{"formula": "tetragonal ordered Cd0.75Zn0.25Te", "sg": "P-4m2, tetragonal", "xc": "DD-RSH-CAM", "theoretical minimum vertical band gap [eV]": 1.873}
{"formula": "rhombohedral Zn2BeMgTe4", "sg": "R3m, rhombohedral", "xc": "PBEsol", "theoretical minimum vertical band gap [eV]": 1.631}
{"formula": "Ag3TaS3Te", "sg": "R3m", "xc": "N12-SX", "theoretical minimum vertical band gap [eV]": 2.987}
{"formula": "trigonal ordered InP0.5As0.5", "sg": "P3m1, trigonal", "xc": "PBEsol", "remark": "doubtful: the gap is so narrow that the bands may be crossed or inverted", "theoretical minimum vertical band gap [eV]": 0.042}
{"formula": "trigonal SnGeSi4", "sg": "P3m1, trigonal", "case": "at 1 gigapascals", "xc": "TASK", "theoretical minimum vertical band gap [eV]": 0.978}
{"formula": "cubic Cs2SiH6", "sg": "Fm-3m, cubic", "xc": "LDA", "theoretical minimum vertical band gap [eV]": 2.729}
{"formula": "trigonal Al4Ga3ScN8", "sg": "P3m1, trigonal", "xc": "PBEsol", "theoretical minimum vertical band gap [eV]": 2.918}
{"formula": "1T-HfS2", "sg": "P-3m1", "case": "+3.6% uniaxial strain along [1-100]", "xc": "r²SCAN+rVV10", "theoretical minimum vertical band gap [eV]": 1.976}
{"formula": "trigonal ordered AlP0.5As0.5", "sg": "P3m1, trigonal", "case": "uniaxial strain ε = +3% along [0001]", "xc": "HSE06", "theoretical minimum vertical band gap [eV]": 2.870}
{"formula": "monoclinic Cd2AgCuBa2S5", "sg": "Cm, monoclinic", "case": "biaxial ε∥ = +0.75%, (001) plane", "xc": "r²SCANh+SOC", "theoretical minimum vertical band gap [eV]": 1.972, "energy difference ΔE with respect to the unstrained lattice [meV/atom]": 0.799, "average in-plane stress (σxx + σyy)/2 (tensile > 0) [GPa]": 0.709}
{"formula": "trigonal Al2In4As3P3", "sg": "P3m1, trigonal", "xc": "r2SCAN", "theoretical minimum vertical band gap [eV]": 1.078}
{"formula": "SrInS2Cl", "sg": "C2/m", "xc": "GW (G0W0 from r²SCAN)", "theoretical minimum vertical band gap [eV]": 3.408}
{"formula": "rhombohedral PtNaCsH2", "sg": "R3m, rhombohedral", "xc": "HSE06", "theoretical minimum vertical band gap [eV]": 2.671}
{"formula": "orthorhombic SrGe4Se2S3", "sg": "Immm, orthorhombic", "xc": "HISS", "theoretical minimum vertical band gap [eV]": 1.249}
{"formula": "orthorhombic Pb2CdS3", "sg": "Immm, orthorhombic", "case": "+1.6% biaxial strain parallel to (001), zero out-of-plane strain", "xc": "GW (G0W0 from r²SCAN)", "theoretical minimum vertical band gap [eV]": 1.912}
{"formula": "tetragonal Pt3Ti3Ge2C", "sg": "I-4m2, tetragonal", "xc": "PBEsol", "theoretical minimum vertical band gap [eV]": 0.729}
{"formula": "1T-HfSe2", "sg": "P-3m1", "case": "at 2 GPa", "xc": "HSE06+D3(BJ)", "theoretical minimum vertical band gap [eV]": 1.848, "experiment": "HfSe2 (1T, P-3m1) at ambient pressure: smallest direct gap 2.02 eV (reflectivity)"}
{"formula": "baddeleyite-type NbNO", "sg": "P2_1/c, monoclinic", "case": "biaxial ε∥ = +0.5%, (010) plane", "xc": "DSH", "theoretical minimum vertical band gap [eV]": 3.137, "experiment": "NbNO (P21/c): optical gap 2.1 eV (at an unstated temperature, on a film)"}
{"formula": "hexagonal Ca3NAs", "sg": "P6_3/mmc, hexagonal", "xc": "r²SCAN50", "theoretical minimum vertical band gap [eV]": 3.347}
{"formula": "rhombohedral lithium hydride", "sg": "R3m, rhombohedral", "xc": "MS1", "theoretical minimum vertical band gap [eV]": 3.927}
{"formula": "tetragonal ordered InP0.4Sb0.6", "sg": "I-4m2, tetragonal", "xc": "HSEsol", "theoretical minimum vertical band gap [eV]": 0.384, "hole effective mass mh* harmonically averaged over directions [m_0]": 0.077}
{"formula": "trigonal TiSc2SrO6", "sg": "P-3m1, trigonal", "case": "at the lattice parameters of SrSc2HfO6", "xc": "PBEsol", "theoretical minimum vertical band gap [eV]": 1.914}
{"formula": "InSnF5", "sg": "Immm", "case": "+1.5% biaxial strain in the (001) plane", "xc": "DD-RSH-CAM", "theoretical minimum vertical band gap [eV]": 5.909}
{"formula": "BaSrPt2O6", "sg": "Amm2", "case": "on the lattice of BaCaPt2O6", "xc": "DD-r²SCANH", "theoretical minimum vertical band gap [eV]": 2.611}
{"formula": "tetragonal AuCs5Cl4", "sg": "I4/mmm, tetragonal", "case": "at the lattice parameters of Cs5AuBr4", "xc": "PBEsol+D3", "theoretical minimum vertical band gap [eV]": 2.757}
{"formula": "Ba2SrAs2", "sg": "P-3m1", "case": "+1.5% biaxial strain in the (0001) plane", "xc": "M06", "theoretical minimum vertical band gap [eV]": 1.606}
{"formula": "monoclinic GaIn3Sc2N6", "sg": "C2/m, monoclinic", "xc": "HSE06", "theoretical minimum vertical band gap [eV]": 2.955}
{"formula": "rhombohedral CsClF6", "sg": "R-3, rhombohedral", "case": "biaxial ε∥ = +1.6%, (0001) plane", "xc": "DD-RSH-CAM+SOC", "theoretical minimum vertical band gap [eV]": 7.106}
{"formula": "Pb5STe4", "sg": "C2/m", "xc": "HSE12", "theoretical minimum vertical band gap [eV]": 1.244}
{"formula": "tetragonal Al2TeSe4", "sg": "I4/m, tetragonal", "case": "uniaxial strain ε = -2% along [110]", "xc": "GW (G0W0 from HSE06)", "theoretical minimum vertical band gap [eV]": 3.110}
{"formula": "Lu2S2Te", "sg": "Immm", "xc": "optB88-vdW", "theoretical minimum vertical band gap [eV]": 1.880}
{"formula": "RbNa2CuO2", "sg": "Pnnm", "xc": "optB88-vdW", "theoretical minimum vertical band gap [eV]": 1.620}